Comparing methods with experiment: lattice constant c

CaCrO4 (I41/amd): calculated: PBE 6.314 Å; r2SCAN 6.279 Å; PBEsol 6.221 Å | measured: 6.29 Å (chromatite); 6.35 Å (H0_3 type); 6.34 Å (ZrSiO4 type)
TaZn2 (P63/mmc): calculated: PBE 8.105 Å; r2SCAN 8.036 Å | measured: 8.21 Å (MgZn2 type (C14))
RbAu4In2 (I4/mcm): calculated: PBEsol 8.263 Å; r2SCAN 8.266 Å | measured: 8.274 Å (293 K, diffraction)
Föppl-structure LiO: calculated: PBEsol 7.558 Å; HSE06 7.611 Å; PBE 7.679 Å; r2SCAN 7.58 Å | measured: 7.726 Å (diffraction); 7.71 Å (hexagonal); 7.65 Å (experimental geometry quoted from Föppl); 7.724 Å (diffraction)
Y2Fe14B (P42/mnm): calculated: PBE0 12.21 Å; LDA 11.45 Å; PBEsol 11.7 Å; r2SCAN 11.99 Å; HSE06 12.22 Å | measured: 12.026 Å (tetragonal)
YZn5 (P6/mmm): calculated: r2SCAN 4.131 Å; PBEsol 4.117 Å; PBE 4.203 Å | measured: 4.382 Å (diffraction)
3R-Nb2CS2: calculated: PBE+D3(BJ) 24.98 Å; r2SCAN+D3(BJ) 25.45 Å | measured: 25.465 Å (diffraction)
K2NiF4-type Sr2SnO4 (I4/mmm): calculated: r2SCAN 12.66 Å; PBEsol 12.55 Å; HSE06 12.61 Å; PBE 12.66 Å | measured: 12.53 Å (K2MgF4 type); 12.6 Å (powder XRD); 12.58 Å (K2NiF4 type)